[DFT-PBE] Nb₃Mo₃PtAl (Pmm2): average DOS within approximately ±0.2 eV of the Fermi level = 1.109 states/eV per atom
[DFT-PBEsol] ilmenite-type zinc metastannate, under biaxial strain of +3% in the (0001) plane: lattice strain Δd/d_0 of the (0001) planes = -2.673 %
[LAK] Sr₂TiNbO₆ (P4/mmm) (remark: doubtful: it includes the strain energy of another functional's geometry): ΔE_f = -3.36 eV atom⁻¹
[DFT-PBE] Co3Ga3Al4 (Im-3m): maximum local spin moment = 0.000 μB
[DFT-PBEsol] Cd3Hg2Se5 (I-4m2), -3.6% biaxial strain in the (110) plane: lattice strain Δd/d_0 of the (110) planes = 5.123 %
[WC] Ta₄Nb₄As₃P₅ (Pm), +0.8% [100] uniaxial strain: average DOS within approximately ±0.4 eV of the Fermi level = 0.240 states/eV per atom
[rigid-ion Morse (force field)] BST50 (Pm), under biaxial strain of +0.8% in the (100) plane: atomic volume = 12.5 Å3/atom
[DFT-PBEsol] Cd3STe2 (P-3m1): calculated E_g = 0.00 eV
[PET-OMAD-S+D3(BJ) (machine-learned potential)] Ir₂ZnB₂ (I4/mmm), -3.6% biaxial strain parallel to (001), zero out-of-plane strain: softest optical mode frequency at q = 0 (negative if unstable) = 146.7 cm-1
[PW91] Ge₃Zr₂HfO₉ (P3̄m1): electron effective mass = 0.57 m0
[DFT-PBE] Hg3ZnSSe3 (R3m): softest optical mode frequency at q = 0 (negative if unstable) = 18.94 cm-1
[DFT-PBEsol] TiSiN2O (Cc), -0.5% uniaxial strain along [001]: maximum distance from Ti to its first-shell neighbors = 1.923 Å, average strain perpendicular to the loading direction = 0.140 %
[vdW-DF-C09] HfVTi₂O₈ (Cmmm): maximum local spin moment = 0.828 μB
[DFT-PBE] Ga₅AlP₆ (P3m1): calculated E_g = 1.37 eV
[DFT-PBEsol] ZB gallium arsenide: isotropic shear modulus μ (Hill approximation) = 43.19 GPa, aggregate Young's modulus Y (VRH) = 107.3 GPa, C11 = 109.5 GPa, C12 = 49.35 GPa, C44 = 55.03 GPa [expt.: shear modulus = 48.8 GPa (zincblende, isotropic polycrystal average), Young's modulus = 116 GPa, C11 = 118.1 GPa (zincblende, single crystal, pure), C12 = 53.2 GPa (zincblende, single crystal, pure), C44 = 59 GPa (cubic, single crystal, 298 K, adiabatic)]
[DFT-PBEsol] titanium dioxide (Pca2₁), at the lattice parameters of HfO₂: electron effective mass = 4.52 m0 [expt.: unstrained TiO2 (anatase, I41/amd): electron mass = 1 m_e (approximate)]
[DFT (LDA)] HfZrTa2Si4 (Pm): average DOS within approximately ±0.2 eV of the Fermi level = 0.394 states/eV per atom
[DFT-PBEsol] K₃NaCr₂O₈ (P3̄m1), uniaxial strain ∥ [0001]: +3%, transverse dimensions constant (remark: without LO-TO splitting): highest Γ-point phonon frequency = 976 cm-1 [expt.: unstrained K3NaCr2O8 (P-3m1): highest zone-centre phonon = 943.5 cm⁻¹ (powder, 297 K, infrared absorption)]
[DFT (LDA)] diamond-cubic germanium (Fd3̄m): atomic volume = 22.2 Å3/atom [expt.: volume = 22.64 Å³/atom (298 K, diffraction)]
[LAK] SmO (Fm-3m), at 3 GPa: average DOS within approximately ±0.2 eV of the Fermi level = 0.949 states/eV per atom, average Fermi velocity = 1.403 10⁵ m/s, spin polarization near E_F = 86.20 %, maximum local spin moment = 5.426 μB
[PBE+D3(BJ)] demicheleite-(I) (bismuth sulfoiodide) (Pnma), +1.5% [010] uniaxial strain: static dielectric constant ε_0 = 39.7
[GLLB-SC] HfSiC₂ (P3m1): hole effective mass m_h* harmonically averaged over directions = 0.977 m0
[PBEsol+U] nickel metavanadate, nanosheet: E_vac − E_VBM = 6.74 eV
[DFT-r2SCAN] Ge₂Sb₂Se₂Te₃ (Cm), uniaxial strain ∥ [100]: +1.5%, transverse dimensions constant: E(ε) − E(0) = 0.778 meV/atom, uniaxial stress (tension positive) = 0.604 GPa
[DFT-PBE] Ba₂ZrTiO₆ (Pmm2): ΔE_f = -3.19 eV atom⁻¹
[DFT (LDA)] bismuth antimonide (R3m): atomic volume = 31.2 Å3/atom
[DFT-PBE] Li₂RhNi₂C₂ (Pbam): maximum local spin moment = 0.000 μB
[DFT-PBEsol] Ni₃Ag₃Sn₂ (Pmm2), under biaxial strain of -1% in the (010) plane: average DOS within approximately ±0.2 eV of the Fermi level = 0.591 states/eV per atom, E(ε) − E(0) = 1.448 meV/atom, mean in-plane normal stress in the tension-positive convention = -1.492 GPa
[PET-OMat-S (machine-learned potential)] lutetium tantalate (P4̄m2), at 12 GPa: atomic volume = 10.6 Å3/atom [expt.: LuTaO4 (P2/c) at ambient pressure: volume = 11.92 Å³/atom (diffraction)]
[DFT-PBE] Ti₃Hg (Pm3̄m): average DOS within approximately ±0.2 eV of the Fermi level = 1.288 states/eV per atom, average Fermi velocity = 2.109 10⁵ m/s, isotropic shear modulus μ (Hill approximation) = 48.65 GPa, aggregate Young's modulus Y (VRH) = 128.0 GPa, C11 = 162.6 GPa, C12 = 92.17 GPa
[DFT-PBE] Hg₂BeTe₃ (Imm2): crystal density = 6.980 g/cm3, average nearest-neighbor distance ⟨d_NN⟩ = 2.601 Å, unit cell dimension a = 4.432 Å, length of lattice vector b = 13.31 Å, c = 6.398 Å, ⟨d_NN⟩ (Be site, 4-fold coordination) = 2.502 Å
[optB88-vdW] Mo₄S₃Te₅ (Cm) (remark: doubtful: it includes the strain energy of another functional's geometry): ΔE_f = -0.48 eV atom⁻¹